DFT results

crystal & space group & method & V/N [Å³/atom] & expt. \\
\hline
Nb4Mo2C5 & C2/m & r2SCAN & 11.9 & - \\
ZrCl2 & P63/mmc, No. 194 & HSE06+D3 & 20.4 & ZrCl2 (R3m): volume = 21.33 Å³/atom (diffraction) \\
PbNb2O6 & Pbcn, No. 60 & r2SCAN & 13.7 & PbNb2O6 (R3m): volume = 13.62 Å³/atom (diffraction) \\
wurtzite MnN & - & r2SCAN & 11.0 & - \\
CoGe & P6/mmm, No. 191 & r2SCAN & 13.5 & - \\
TiTaN2 & P63/mmc, No. 194 & r2SCAN & 10.1 & - \\
RbNiO2 & Cmcm, No. 63 & PBEsol & 19.1 & - \\
V2Fe4GeSi & R-3m, No. 166 & r2SCAN & 11.5 & - \\
NiCuSi & P63/mmc, No. 194 & r2SCAN & 11.2 & - \\
Nb3V3O8 & P2/m, No. 10 & r2SCAN+U & 11.2 & - \\
Hf2RhIrBi2 & P-4m2 & r2SCAN+rVV10 & 21.6 & - \\
Be2ZrGeN4 & I-42m, No. 121 & r2SCAN & 10.2 & - \\